DFT-PBEsol run on BaSrAu2Sn [Imm2], Imm2 order with 47% unlike pairs finished: calculated bandgap energy = 0.00 eV
DFT-PBEsol run on Pb2Hf2ZrO8 [C2/m], at 10 GPa finished: mean atomic volume = 14.2 Å³ per atom
PET-OMat-S (machine-learned potential) run on Cu8Mo [I4/mmm] (remark: without LO-TO splitting) finished: maximum zone-center phonon frequency (no LO-TO splitting) = 257 cm^-1
vdW-DF run on SnTiS2Se2 [C2/m], +1.6% (100) biaxial strain, out-of-plane dimension fixed finished: calculated bandgap energy = 0.00 eV
RPA@r2SCAN run on LaLi2Si2 [P4/mmm] finished: formation energy per atom = -0.40 eV atom⁻¹
GFN1-xTB (tight binding) run on Ti9O17 [P-1] finished: mean atomic volume = 9.4 Å³ per atom [measured: volume = 10.45 Å³/atom (diffraction)]
hybrid DFT (HSE06) run on Ba2GaO3Br [P4/nmm], at 6 GPa finished: calculated minimum vertical band gap = 3.803 eV
DFT (LDA) run on La4BiS7 [P-4m2], at 2 GPa finished: mean atomic volume = 22.1 Å³ per atom
PET-OMat-S (machine-learned potential) run on HgAg2GeS2Te2 [C2] finished: energy per atom referenced to the Fmm2 atomic arrangement = -5.014 meV per atom
B3LYP run on copper(I) tetracyanoborate (CuBC4N4) [P-43m], biaxial ε_∥ = -1%, (110) plane (remark: doubtful: the step to a band edge, which was taken from another method's bands, may not hold here) finished: calculated minimum vertical band gap = 5.300 eV
DFT-PBEsol run on BiFe2CaO6 [R3], in the ferromagnetic phase finished: average DOS within approximately ±0.2 eV of the Fermi level = 0.441 states/eV per atom, spin polarisation of the electronic states near the Fermi level = -53.96 %, highest spin magnetic moment among all atomic sites = 2.763 μ_B
TASK run on CaIrO3-type magnesium metagermanate, biaxial ε_∥ = +0.5%, (001) plane finished: m_e* = 0.36 m_e
DFT (r2SCAN) run on MnScF5 [C2/c] finished: wavenumber of the lowest-lying optical phonon at the Brillouin zone centre (negative if imaginary) = 11.71 cm^-1
r2SCAN+rVV10 run on PtHfS2Se2 [Cm] (remark: doubtful) finished: direction-averaged hole mass m_h (harmonic mean) = 1.330 m_e
DFT-PBEsol run on AlCuCoRu [P4mm] finished: bulk modulus B_0 = 203 GPa
DFT-PBEsol run on Ag8Ti [I4/mmm] finished: formation energy per atom = 0.07 eV atom⁻¹